Simulation summary

| Crystal | Space group | Case | Method | Remark | Result | lab value |
|---|---|---|---|---|---|---|
| rock-salt HfC | - | neutral Hf vacancy (V(Hf)), 32-atom simulation cell | PBE | - | density of states within about 0.4 eV of the Fermi energy 0.252 states/eV per atom | - |
| alpha-PbO2-type SnO2 | Pbcn | - | MACE-MPA-0+D3(BJ) (machine-learned potential) | - | ΔEf -1.93 eV atom⁻¹ | SnO2 (rutile, P42/mnm): formation enthalpy = -138.8 kcal/mol |
| (11-20)-oriented Cd2Zn3S5 surface | R3m, #160 | film thickness 7.8 Å | PBE+D3(BJ) | doubtful: it includes the strain energy of another functional's geometry | surface formation energy 0.54 J m-2 | - |
| BaSrTi2O6 | Fm-3m, #225 | - | PBE+U | - | atomic volume 12.8 Å3/atom | - |
| ScCl3 | R-3, #148 | nanosheet, number of layers: 1 | PBE+D3(BJ) | - | ΔEf -2.19 eV atom⁻¹ | - |
| K4I3Cl | Im-3m, #229 | - | r2SCAN | - | electron effective mass m* 0.33 m₀ | - |
| CdHfO3 | C2/m | (001) surface, 7.1 Å film | LDA | - | theoretical energy band gap 2.66 eV | - |
| Ag2Mg3Zn | P6_3/mmc, #194 | - | PET-OMAD-S (machine-learned potential) | - | ΔEf 0.06 eV atom⁻¹ | - |
| Ti4CN3 | R-3m | - | PBE | - | density of states within about 0.4 eV of the Fermi energy 0.377 states/eV per atom | - |
| TaSiC2 | P3m1, #156 | - | PBEsol | - | cell parameter a 3.213 Å; c 10.89 Å | - |
| (001)-oriented SnSTe surface | F-43m, #216 | film thickness 11.3 Å | PBEsol | - | density of states within about 0.2 eV of the Fermi energy 0.246 states/eV per atom | - |
| ZnAl2S4 | Fd-3m, #227 | neutral O at an interstitial site (O(i)), 28-atom simulation cell | LDA | - | theoretical widest DOS gap near the Fermi level EF 1.661 eV; theoretical E_LUMO − E_HOMO 1.661 eV | undoped ZnAl2S4 (spinel, Fd-3m): band gap = 3.42 eV |
| Ge3SiO8 | C2, #5 | In replacing Ge (In(Ge)) (site 2 of 2), site fraction 1/6 | PET-OMat-S (machine-learned potential) | - | energy of substitution 3.13 eV | - |
| cubic perovskite SrHfO3 | - | vanadium replacing Hf, site fraction 1/8 | r2SCAN | - | cell parameter a 4.077 Å; change in cell volume per atom -2.087 % | - |
| GaBP2 | R3m | neutral Cu interstitial, under +1.6% of biaxial strain in the (0001) plane ({111} on the underlying cubic axes), 28-atom cell | PBE | - | maximum change in position of a host atom 0.509 Å | - |
| CoNi4Si10 | C2/m | (100) surface, 11.0 Å film | MACE-MPA-0 (machine-learned potential) | - | surface formation energy 1.42 J m-2 | - |
| TaNb2Co3Ge2Si | Amm2, #38 | - | PBEsol | - | mean interatomic distance between tantalum and its 15 nearest neighbouring atoms 2.874 Å | - |
| Ga2AsSb | P3m1, #156 | - | PBE+D3(BJ) | doubtful: it includes the strain energy of another functional's geometry | ΔEf -0.16 eV atom⁻¹ | - |
| Sn2GeN4 | P21/m | - | PBEsol | - | longitudinal sound velocity vl (polycrystalline) 5.772 km/s; transverse sound velocity vt of the polycrystalline aggregate 2.677 km/s; elastic Debye temperature θD 362.7 K | - |
| ZrTi2N3 | I4/mmm, #139 | Hf replacing Ti (Hf(Ti)), site fraction 1/10 | PBE | - | density of states within about 0.4 eV of the Fermi energy 0.409 states/eV per atom | - |
| (001)-oriented Al2Cu surface | C2/m, #12 | film thickness 13.5 Å | PBEsol | - | density of states within about 0.2 eV of the Fermi energy 0.316 states/eV per atom | - |
| B20 MnSi | P213 | - | PBEsol | - | atomic volume 11.2 Å3/atom | volume = 11.82 Å³/atom (diffraction) |
| K2Mg3Ga3 | R3m | neutral Mg vacancy (next to 4 Ga, 4 K and 6 Mg), 32-atom cell | PBEsol | - | density of states within about 0.4 eV of the Fermi energy 0.371 states/eV per atom | - |
| (001)-oriented In surface | Cmce, #64 | film thickness 7.6 Å | LDA | - | theoretical energy band gap 0.00 eV | bulk In (I4/mmm): band gap = 0 eV (a metal, no gap) |